First-principles data

Crystal & Space group & System & experiment & Functional & Remark & Result \\
\hline
tetragonal CsAuCl3 perovskite & - & - & - & r2SCAN meta-GGA & - & formation enthalpy -1.27 eV/atom \\
B4C & Cm & - & B4C (R-3m): formation enthalpy -72 kJ/mol & MS2 & - & formation enthalpy -0.12 eV/atom \\
Hg7InS6Cl5 & P-1, no. 2 & geometry: r2SCAN-rVV10 & Hg7InS6Cl5 (triclinic): band gap 2.54 eV & HSE06 hybrid DFT & - & theoretical bandgap 2.50 eV \\
alpha-BeCl2 & Ibam & - & formation enthalpy -117.1 kcal/mol, or -1.693 eV/atom (α', direct combustion of elements) & HSE06+D3 & - & formation enthalpy -1.59 eV/atom \\
Ba2B10O17 & P-1 & - & - & BLYP & it relaxed far from the starting structure & formation enthalpy -2.69 eV/atom \\
gadolinium hexaboride & Pm-3m, no. 221 & - & C44 42 GPa (single crystal, 200 K, ultrasonic) & r2SCANh & - & elastic modulus C33 495 GPa; elastic modulus C44 57.9 GPa; elastic modulus C66 57.9 GPa \\
CaMg2 & P63/mmc & - & a = 6.271, c = 10.17 Å & GGA-PBEsol & - & unit-cell parameter a 6.185 Å; cell length c 10.000 Å \\
Ni3P & I-4 & - & volume 10.98 Å³/atom (diffraction) & vdW-DF3-opt2 & - & cell volume per atom 10.8 A^3/atom \\
Gd4GaSbS9 & Aea2, no. 41 & r2SCAN-optimized structure & band gap 2.41 eV (orthorhombic) & CAM-B3LYP & - & theoretical smallest direct gap 5.97 eV \\
anglesite (PbSO4) & Pnma & - & a = 8.48 Å (synchrotron powder XRD, on the paper's own axes) & RPBE & - & unit-cell parameter a 9.018 Å; unit-cell parameter b 5.757 Å; cell length c 7.352 Å \\
YbAs & Fm-3m & - & formation enthalpy -61.8 kcal/mol (NaCl structure) & GGA-PBE & - & formation enthalpy -1.14 eV/atom \\
Sr2PbO4-type cadmium orthostannate & - & - & - & MS2 & - & formation enthalpy -1.37 eV/atom \\
arsenic(III) iodide & R-3, no. 148 & geometry: r2SCAN-rVV10 & band gap 2.08 eV (293 K, indirect, optical absorption) & CAM-B3LYP & - & theoretical bandgap 5.33 eV \\
Ca12Al14O33 & I-4 & - & - & r2SCANh & without LO-TO splitting & maximum zone-center phonon frequency (no LO-TO splitting) 943 cm^-1 \\
B1 tantalum monocarbide & - & - & volume 11.04 Å³/atom (diffraction) & PET-OMat (a learned potential that was trained on PBE), at its own relaxed structure and not DFT's & - & cell volume per atom 11.2 A^3/atom \\
cubic europium titanium oxide & - & - & C44 116.3 GPa (cubic perovskite, single crystal, 288 K, resonant ultrasound spectroscopy) & PBE+D3 & - & elastic modulus C33 349 GPa; elastic modulus C44 94.9 GPa; elastic modulus C66 94.9 GPa \\